First-principles data

PbSnS3 (space group Pnma) / r2SCAN meta-GGA / calculated smallest valence-to-conduction band separation at the same k-point: 1.39 eV [measured: band gap = 1.05 eV (orthorhombic)]
stannite ZnCu2GeSe4 (space group I-42m, No. 121) / HSE06 hybrid DFT / calculated smallest valence-to-conduction band separation at the same k-point: 0.81 eV [measured: ZnCu2GeSe4 (I-4): band gap = 1.38 eV (powder, diffuse reflectance)]
Li3TeF (space group Pm-3m, No. 221) / HSE06 hybrid DFT / calculated smallest valence-to-conduction band separation at the same k-point: 3.58 eV
Sr2N2H4 (space group Imm2, No. 44) / HSE06 hybrid DFT / calculated smallest valence-to-conduction band separation at the same k-point: 3.53 eV
cubic double perovskite Sr2MnMoO6 (space group Fm-3m) / HSE06 hybrid DFT / calculated smallest valence-to-conduction band separation at the same k-point: 1.94 eV / calculated density: 5.46 g/cm³ [measured: density = 5.516 g/cm³ ((NH4)3FeF6 type, X-ray density)]
HgRb2Te (space group Fm-3m, No. 225) / HSE06 hybrid DFT / calculated smallest valence-to-conduction band separation at the same k-point: 2.63 eV
VFe3Mn2O8 (space group C2/m, No. 12) / r²SCAN+U / calculated smallest valence-to-conduction band separation at the same k-point: 0.96 eV
Mn2CrWO6 (space group P1) / r²SCAN+U / calculated smallest valence-to-conduction band separation at the same k-point: 1.76 eV